| formula | space group | case | functional | remark | result | lab value |
|---|---|---|---|---|---|---|
| HfZrGe2O8 | I-4 | - | revTPSS | - | calculated bandgap 3.99 eV | - |
| cubic AlLaO3 | Pm-3m | - | DFT (PBEsol) | - | atomic volume 10.7 A^3/atom | volume = 11.11 Å³/atom (diffraction) |
| GeSi5N8 | Pm | +1% biaxial strain in the (001) plane | HSE06@PBE | - | calculated bandgap 5.42 eV | - |
| quartz (SiO2) | P3221 | (0001) in-plane biaxial strain of -1.5% | DFT (PBE) | - | strain energy E_s 1.569 meV per atom; mean biaxial stress (tension positive) -1.388 GPa | - |
| cubic perovskite SrVO3 | - | at p = 12 GPa | DFT (r2SCAN) | doubtful | incompressibility 226 GPa | - |
| wurtzite AlP | P63mc | - | vdW-DF-C09 | - | elastic-constant Debye temperature T_D 518.2 K | AlP (F-43m): Debye temperature = 687 K (300 K) |
| Al4B4Sb5As3 | P3m1 | - | DFT (PBE) | - | formation enthalpy 0.17 eV atom⁻¹ | - |
| CoNiAl | F-43m | in the unit cell of CoCuAl | DFT (r2SCAN) | - | mean nearest-neighbor separation 2.399 Å; Ni-site bond length averaged over the 8 nearest neighbours 2.399 Å | - |
| In3NAs2 | Imm2 | (001) in-plane biaxial strain of +2% | DFT (PBEsol) | - | distance from As to its farthest first-shell neighbor 2.663 Å; ε_zz (z normal to the (001) plane) -2.651 % | - |
| SrB6 | Pm-3m | -2.4% [110] uniaxial strain | AM05 | without LO-TO splitting | highest optical phonon frequency at Γ 1252 cm⁻¹ | - |
| rutile HfO2 | - | - | DFT-LDA | - | total (electronic + ionic) dielectric constant 25.1 | HfO2 (phase not stated): static permittivity = 21 (approximate value) |
| HfZrSi2O8 | Amm2 | - | DFT (PBEsol) | - | atomic volume 11.2 A^3/atom | - |
| Li3PS4 | I-42m | - | HSE06@PBE | - | calculated lowest direct bandgap 4.028 eV | - |
| CaV2O6 | C2/m | - | DFT (PBEsol) | - | atomic volume 14.6 A^3/atom | - |
| ordered TaSi0.5Ge0.5 | Pmmm | - | DFT (r2SCAN) | - | density of states at the Fermi level 0.416 states/eV per atom; average electron speed at the Fermi level 7.886 10⁵ m/s | - |
| TaNb2B2 | P4/mbm | (001) in-plane biaxial strain of +4.5% | revTPSS | - | electronic density of states near the Fermi level (within about 0.2 eV) 0.346 states/eV per atom | - |